Calculated properties

Task: estimate the PBEsol result for rutile GeO₂ (P4₂/mnm) (P = 6 GPa) (remark: without LO-TO splitting).
Answer: highest zone-center phonon 849 cm⁻¹
As measured, GeO2 (rutile, P42/mnm) at ambient pressure has a highest zone-centre phonon of 870 cm⁻¹ (single crystal, nonpolarized backscattering Raman).

Q: What does PBE give for Sn₃GeC₂ (Imm2)?
A: The density of states within about 0.2 eV of the Fermi level is 0.300 states/eV per atom.